At the HSE06 level, Mg$_{2}$YNi$_{2}$ (space group I4/mmm) shows a compression modulus of 74 GPa.
At the HSE06 level, CaCdSn$_{2}$O$_{6}$ (space group Imm2) shows a calculated minimum direct energy gap of 3.252 eV.
According to r²SCAN, AlInGaBAs4 (space group Pm) (at 1.5 GPa) (remark: without LO-TO splitting) has a highest phonon wavenumber at q = 0 (without LO–TO splitting) of 577 cm^-1.
According to PET-MAD-S 1.6 (machine-learned potential), MoZrTa$_{2}$Si$_{2}$ (space group Fmm2) has a heat of formation of -0.57 eV atom⁻¹.
According to PBEsol, Ge$_{2}$TeS$_{2}$ (space group Cc) has a low-frequency dielectric constant of 12.0.
According to HSE06, SrHOI (space group P6$_{3}$mc) (at 1.5 GPa) has a calculated E$_{gap}$ of 4.78 eV.
At the PET-MAD-S 1.6 (machine-learned potential) level, MgWO$_{4}$ (space group I4$_{1}$/a) (remark: without LO-TO splitting) shows a highest phonon wavenumber at q = 0 (without LO–TO splitting) of 922 cm^-1. Measurements on MgWO4 (P2/c) find a highest zone-centre phonon of 917 cm⁻¹ (Raman spectroscopy).
At the PBE0 level, BaMg$_{2}$O$_{3}$ (space group Immm) (+1.6% biaxial strain in the (100) plane) shows a calculated minimum direct energy gap of 5.526 eV.
At the OFR2 level, AgYS2 (space group I41/amd) shows a V/N of 21.2 Å³ per atom.
At the GFN1-xTB (tight binding) level, Hf$_{2}$TaNb$_{5}$S$_{12}$ (space group P1) shows a V/N of 20.5 Å³ per atom.
At the r²SCAN level, Zr2PtRuSi2 (space group Pmn21) shows a Debye temperature from elastic wave velocities of 447.0 K.
At the SCAN+rVV10 level, Hf2ZrCN2 (space group P3m1) shows a V/N of 11.9 Å³ per atom.